DFT results

Within optB88-vdW, Ni2GeS4 (Fd-3m) (+1.5% biaxial strain in the (001) plane) is found to have an electronic DOS in a window of about ±0.4 eV centered on the Fermi energy of 0.698 states/eV per atom. Within BEEF-vdW, Pd2Cu13 (P-1, no. 2) (remark: doubtful: it includes the strain energy of another functional's geometry) is found to have a formation energy of -0.02 eV per atom. BiSe2 (C2/m, no. 12) (-0.75% equibiaxial strain in (001)) was studied in PET-MAD-S 1.6+D3(BJ) (machine-learned potential), where its strain energy per atom equals 0.862 meV atom⁻¹ and its average in-plane stress (tensile positive) equals -0.678 GPa. In the lab, Sn (I41/amd) at ambient pressure shows a volume of 27.06 Å³/atom (298 K, diffraction). bcc Sn (Im-3m, no. 229) (P = 4.5 GPa) was studied in vdW-DF2, where its volume per atom equals 29.9 Å³ per atom. Within HSE06 hybrid DFT, InGa2Se4 (P-42m, no. 111) (+2.4% equibiaxial strain in (100)) is found to have an electronic DOS in a window of about ±0.2 eV centered on the Fermi energy of 0.261 states/eV per atom. Within MACE-MPA-0 (machine-learned potential), Y6In3O2 (I4/mmm) (+2.4% biaxial strain in the (001) plane) is found to have a strain energy per atom of 9.952 meV atom⁻¹ and an average in-plane stress (tensile positive) of 2.622 GPa. NiZn (Pm-3m) (on the lattice of NiNb) was studied in HISS, where its electronic DOS in a window of about ±0.2 eV centered on the Fermi energy equals 0.270 states/eV per atom, its spin polarization near the Fermi level equals -6.70 % and its largest single-site spin moment (m_max) equals 0.640 μ_B. Within DFT-LDA, Hf2ZrS4Te2 (P3m1, no. 156) (remark: doubtful: it includes the strain energy of another functional's geometry) is found to have a formation energy of -1.40 eV per atom.